Simulation summary

MgCu2 (space group Fd-3m, No. 227), pressure: 10 GPa
functional: EAM (force field)
remark: without LO-TO splitting
highest-frequency Γ mode without LO–TO splitting: 337 cm⁻¹

KSc3VP4 (space group P-43m), +2.4% biaxial strain in the (001) plane, other dimensions held
functional: DFT-LDA
mean nearest-neighbor separation: 2.485 Å
shortest Sc nearest-neighbour distance: 2.595 Å
largest Sc–ligand distance in the first coordination shell: 2.597 Å

Pb2AlNbO6 (space group P4/mmm, No. 123)
functional: DFT (PBE)
direction-averaged hole mass m_h (harmonic mean): 0.476 mₑ

InGa2As3 (space group Imm2, No. 44), +1% equibiaxial strain in (010)
functional: r2SCAN meta-GGA
elastic strain energy: 2.144 meV/atom
average in-plane stress (tensile positive): 1.384 GPa

cubic perovskite BaSnO3, [001] axis strained by +1%, remaining dimensions unchanged
functional: GLLB-SC
remark: doubtful
direction-averaged hole mass m_h (harmonic mean): 1.195 mₑ

AgZr2 (space group Cmmm)
functional: DFT-LDA
remark: doubtful: it includes the strain energy of another functional's geometry
energy relative to the I4/mmm ordering: 134.7 meV/atom

cubic Rb2SiF6 (space group Fm-3m)
functional: MACE-MPA-0+D3(BJ) (machine-learned potential)
volume: 16.9 Å^3/atom

VSnS2Se2, two-dimensional crystal, uniaxially strained in-plane by -1.5%, normal to a shortest lattice vector
functional: DFT (PBE)
a-axis length: 3.487 Å
unit-cell parameter b: 6.414 Å
mean nearest-neighbor separation: 2.478 Å
geometric thickness (center to center of the outermost atoms): 3.275 Å
shortest S nearest-neighbour distance: 2.409 Å
largest S–ligand distance in the first coordination shell: 2.601 Å

Ta2NbVO10 (space group Pm), +2% uniaxial strain along [100]
functional: MACE-MPA-0 (machine-learned potential)
volume: 14.1 Å^3/atom

cubic perovskite SrSnO3
functional: DFT-LDA
average electron effective mass: 0.20 mₑ

IrCo3 (space group Cmmm, No. 65)
functional: DFT-LDA
computed band gap: 0.00 eV

α-Si3N4, -1.5% equibiaxial strain in (0001)
functional: PET-OMAD-S+D3(BJ) (machine-learned potential)
elastic strain energy: 6.763 meV/atom
average in-plane stress (tensile positive): -7.005 GPa

Cs2AuTlI6 (space group P4/mmm, No. 123)
functional: DFT (PBEsol)
volume: 40.8 Å^3/atom

Pt10AuAlP2 (space group Pmmm, No. 47), +2.25% equibiaxial strain in (001)
functional: AM05
computed band gap: 0.00 eV

B2 TlCl
functional: RPBE
computed band gap: 2.07 eV
measured: band gap = 3.25 eV (CsCl structure, 4.2 K, indirect, X6+ to R6-)

YGaN2 (space group P4/mmm, No. 123)
functional: MACE-MPA-0 (machine-learned potential)
arithmetic mean of the Voigt and Reuss shear moduli: 87.16 GPa
Young's modulus E in the Hill approximation: 220.8 GPa
C11: 309.6 GPa
C12: 66.60 GPa
C13: 99.28 GPa
C33: 271.4 GPa

ordered Hf0.5Zr0.5O2 (space group P-4m2, No. 115)
functional: GW (G0W0 from LDA)
computed minimum vertical band gap: 6.156 eV

ZrNb2CN2 (space group P3m1, No. 156)
functional: AM05
remark: doubtful: it includes the strain energy of another functional's geometry
ΔH_f: -1.26 eV per atom

ordered Zr0.5Ti0.5N (space group P4/mmm, No. 123), +0.75% equibiaxial strain in (100)
functional: vdW-DF2
density of states N(E) averaged over approximately E_F ± 0.2 eV: 0.436 states/eV per atom
average band velocity magnitude at E_F: 6.908 10⁵ m/s

ScAlN2 (space group Cm), +3% uniaxial strain along [001]
functional: PET-OMat-S (machine-learned potential)
volume: 12.5 Å^3/atom

ferrite (Fe)
functional: DFT-LDA
volume: 10.4 Å^3/atom
measured: volume = 11.64 Å³/atom (10 K, diffraction)

NbCo2Pt (space group P4/mmm, No. 123), +1% uniaxial deformation along [110]
functional: DFT (PBEsol)
average lateral strain: -0.280 %

LaSr4 (space group R-3m, No. 166)
functional: PET-OMAD-S (machine-learned potential)
remark: without LO-TO splitting
highest-frequency Γ mode without LO–TO splitting: 95 cm⁻¹

Ga7P4As3 (space group Cm)
functional: revPBE
remark: doubtful
average electron effective mass: 0.09 mₑ